DFT results

Within DFT-r2SCAN, zinc-blende RuC is found to have a compression modulus of 275 GPa. Within DFT-r2SCAN, B2 H3 N1 O3 (P1) is found to have a compression modulus of 59 GPa. Within DFT-r2SCAN, HgSn4 (P6/mmm) is found to have a compression modulus of 49 GPa. Pd2 Po1 Te1 (P-6m2) was studied in DFT-PBEsol, where its compression modulus equals 111 GPa. Within DFT-r2SCAN, In6TeO12 (R-3) is found to have a compression modulus of 171 GPa. Within DFT-r2SCAN, Nd1 Pb1 Zn3 (I4mm) is found to have a compression modulus of 68 GPa. Ti2CBr2 (P-3m1) was studied in r2SCAN+D4, where its compression modulus equals 56 GPa. Within DFT-r2SCAN, Cu1 Se3 Tl1 Zr1 (Cmcm) is found to have a compression modulus of 41 GPa. Within r2SCAN+U, K2 O7 V2 Zn1 (P42/mnm) is found to have a compression modulus of 41 GPa. Within r2SCAN+U, Cu1 Ni4 O5 (C2/m) is found to have a compression modulus of 206 GPa. Within r2SCAN+U, F1 Fe1 Ge1 O3 (Amm2) is found to have a compression modulus of 166 GPa. Within r2SCAN+rVV10, Br2 Nb1 O2 Tl1 (Amm2) is found to have a compression modulus of 57 GPa. PtAu3H2 (Cmcm) was studied in r2SCAN+D4, where its compression modulus equals 91 GPa. Within DFT-r2SCAN, Re1 Si1 (P-6m2) is found to have a compression modulus of 255 GPa. Within DFT-PBEsol, C15 ZrV2 is found to have a compression modulus of 152 GPa. When it is measured, the bulk modulus is 135.1 GPa (resonant ultrasound spectroscopy). Within r2SCAN+rVV10, Li3O(NO3) (P63/mmc) is found to have a compression modulus of 46 GPa.